GGA-PBEsol predicts that a substitutional Bi impurity at the Ge site (Bi(Ge)) (site 1 of 3) in Sn4Ge3Si3 (space group Cm) (sublattice concentration 1/9) has a substitution energy of 0.63 eV.

HSE06 hybrid DFT predicts that a neutral vacancy on the Sn sublattice (V(Sn)) in SnYMg2N (space group P4/mmm) (30-atom supercell, elemental reference states) (remark: doubtful: it includes the strain energy of another functional's geometry) has a defect formation energy of 3.26 eV.

r2SCAN meta-GGA gives the In4ScN5 (100) surface (space group I4/m) (t_film = 3.6 Å) a surface energy of 1.33 J/m2.

RS-DDH predicts that the neutral O interstitial (O(i)) in AgYNa2I6 (space group R3) (supercell of 30 atoms) has a calculated widest gap near the Fermi level of 4.247 eV and a calculated gap between filled and empty levels of 4.247 eV.

HSE06 hybrid DFT gives Hg2GeTe4 (space group C2) a calculated band gap of 0.73 eV. Experiment gives Hg2GeTe4 (I-4) a band gap of 0.4 eV (polycrystal, Goldsmid-Sharp estimate from the measured Seebeck maximum).

GGA-PBEsol gives FePtAu4 (space group C2/m) (remark: doubtful: the cell and its end members may not have kept one structure) an energy of mixing from FePt5 and FeAu5 in the C2/m structure of 18.91 meV/atom.

r2SCAN meta-GGA predicts that the GaZn2CuY4 (11-20) surface (space group R-3m) (t_film = 12.4 Å) has a work function of 3.58 eV.

r2SCAN meta-GGA predicts that the (001) surface of NbAu2 (space group I4/mmm) (12.1 Å film) has a mean distance to the nearest neighbour of 2.855 Å, a distance between the film's outermost nuclei of 10.10 Å and a shortest distance between two atoms of 2.849 Å.

SOGGA predicts that a substitutional Ni impurity at the Ru site (Ni(Ru)) in Al2RuSc3 (space group P4/mmm) (sublattice concentration 1/4) (remark: doubtful) has a substitution energy of 0.40 eV.

SG4 gives a substitutional Zn impurity at the Ta site (Zn(Ta)) in theta-tantalum nitride (space group P-6m2) (sublattice concentration 1/18) a density of states within about 0.4 eV of the Fermi level of 0.215 states/eV per atom.

PBE0 predicts that a substitutional Cd impurity at the Pd site (Cd(Pd)) (site 2 of 3) in vysotskite (palladium sulfide) (space group P42/m) (sublattice concentration 1/16) has a calculated widest gap near the Fermi level of 1.522 eV and a calculated gap between filled and empty levels of 1.522 eV. When PdS (P42/m) is measured, the band gap is 1.6 eV (approximate, n-type).

SCAN gives Pb substituting for As (site 1 of 2) in SrLaAs2O8 (space group I-4) (1 in 4) a density of states within about 0.4 eV of the Fermi level of 0.830 states/eV per atom.